First-principles data

CdSiBi₂ in I4̄2d, #122 / PET-OMAD-S+D3(BJ) (machine-learned potential) (remark: without LO-TO splitting) / highest zone-center phonon frequency: 301 cm-1
Ti₄Co₇Al₆ in Im3̄m, #229 / MACE-MPA-0 (machine-learned potential) (remark: without LO-TO splitting) / highest zone-center phonon frequency: 375 cm-1
RbKAu2 in Fm-3m, at 4 GPa / MACE-MPA-0 (machine-learned potential) (remark: without LO-TO splitting) / highest zone-center phonon frequency: 131 cm-1
Zr2TiN3 in C2/m / PET-MAD-S 1.6 (machine-learned potential) (remark: without LO-TO splitting) / highest zone-center phonon frequency: 538 cm-1
TiSiC2 in P3m1, on the lattice of ZrSiC2 / GGA-PBE (remark: without LO-TO splitting) / highest zone-center phonon frequency: 671 cm-1
MnCl₂, two-dimensional (2D) nanosheet / r²SCAN (remark: without LO-TO splitting) / highest zone-center phonon frequency: 288 cm-1
Ba₂AgAuSb₂ in P6̄m2, #187 / MACE-MPA-0 (machine-learned potential) (remark: without LO-TO splitting) / highest zone-center phonon frequency: 135 cm-1
La₂GaAlO₆ in C2/m, #12 / SevenNet-0 (machine-learned potential) (remark: without LO-TO splitting) / highest zone-center phonon frequency: 693 cm-1
BAs in P6₃/mmc, #194, +1.5% biaxial strain in the (0001) plane / rev-vdW-DF2 (remark: without LO-TO splitting) / highest zone-center phonon frequency: 766 cm-1; vs experiment: unstrained BAs (zinc blende, F-43m): highest zone-centre phonon = 697.7 cm⁻¹ (single crystal, Raman spectroscopy)
dhcp Al / EAM (force field) (remark: without LO-TO splitting) / highest zone-center phonon frequency: 284 cm-1
TiW in Cmmm, +1.2% uniaxial strain along [001] / GGA-PBE (remark: without LO-TO splitting) / highest zone-center phonon frequency: 228 cm-1
MgLi2 in Fd-3m, +2% biaxial strain in the (001) plane, other dimensions held / GGA-PBEsol (remark: without LO-TO splitting) / highest zone-center phonon frequency: 475 cm-1
Ti₆GaSn in P6̄m2, #187 / SevenNet-l3i5 (machine-learned potential) (remark: without LO-TO splitting) / highest zone-center phonon frequency: 245 cm-1
Hg₂SSe in P4/mmm, #123 / rVV10 (remark: without LO-TO splitting) / highest zone-center phonon frequency: 189 cm-1
Hf₄CSb₄ in I4/mmm, #139 / PET-OMat-S (machine-learned potential) (remark: without LO-TO splitting) / highest zone-center phonon frequency: 356 cm-1
LuYSc₂O₆ in P4/mmm, #123 / MACE-MPA-0 (machine-learned potential) (remark: without LO-TO splitting) / highest zone-center phonon frequency: 827 cm-1
hcp Pt in P6₃/mmc, #194, +1.5% biaxial strain in the (0001) plane / EAM (force field) (remark: without LO-TO splitting) / highest zone-center phonon frequency: 142 cm-1
rock-salt PbSe in Fm3̄m, #225 / PET-OMat-S (machine-learned potential) (remark: without LO-TO splitting) / highest zone-center phonon frequency: 26 cm-1; vs experiment: zone-centre TO phonon = 44 cm⁻¹ (300 K)
HfZr₂Al in Fm3̄m, #225 / GGA-PBE (remark: without LO-TO splitting) / highest zone-center phonon frequency: 243 cm-1
MgSiN₂ in R3m, #160, -1.5% biaxial strain in the (0001) plane / GGA-PBE (remark: without LO-TO splitting) / highest zone-center phonon frequency: 1045 cm-1; vs experiment: unstrained MgSiN2 (wurtzite-derived orthorhombic, Pna21): highest zone-centre phonon = 1026 cm⁻¹ (powder, Raman)
GeHf2O6 in C222, +0.5% biaxial strain in the (100) plane / GGA-PBE (remark: without LO-TO splitting) / highest zone-center phonon frequency: 951 cm-1
SnGeSiO₆ in P2, #3 / rigid-ion Morse (force field) (remark: without LO-TO splitting) / highest zone-center phonon frequency: 1050 cm-1
BaCaTi₂O₆ in I4̄2m, #121 / DFT-LDA (remark: without LO-TO splitting) / highest zone-center phonon frequency: 799 cm-1
RuCoAl2 in Fm-3m / r²SCAN (remark: without LO-TO splitting) / highest zone-center phonon frequency: 361 cm-1
Li2HgPb in P63/mmc / GGA-PBEsol (remark: doubtful: differences from other cells or methods may come from unequal k-meshes, smearings or other settings; without LO-TO splitting) / highest zone-center phonon frequency: 346 cm-1
CaPb₃I₈, two-dimensional (2D) nanosheet / PET-MAD-S 1.6 (machine-learned potential) (remark: without LO-TO splitting) / highest zone-center phonon frequency: 173 cm-1
alpha-CsPbI3 in Pm-3m, at 1 GPa / GGA-PBE (remark: without LO-TO splitting) / highest zone-center phonon frequency: 85 cm-1
ZrOS in I4̄m2, #119 / SevenNet-0 (machine-learned potential) (remark: without LO-TO splitting) / highest zone-center phonon frequency: 505 cm-1
W2NbC3 in Immm / PET-OMAD-S (machine-learned potential) (remark: without LO-TO splitting) / highest zone-center phonon frequency: 664 cm-1
CdHgTe₂ in P4̄m2, #115, at 4 GPa / GGA-PBEsol (remark: without LO-TO splitting) / highest zone-center phonon frequency: 172 cm-1
AgNO₂ in Imm2, #44 / GGA-PBEsol (remark: without LO-TO splitting) / highest zone-center phonon frequency: 1293 cm-1
AlSb / SCAN (remark: without LO-TO splitting) / highest zone-center phonon frequency: 320 cm-1; vs experiment: highest zone-centre phonon = 319 cm⁻¹ (infrared reststrahlen reflectivity)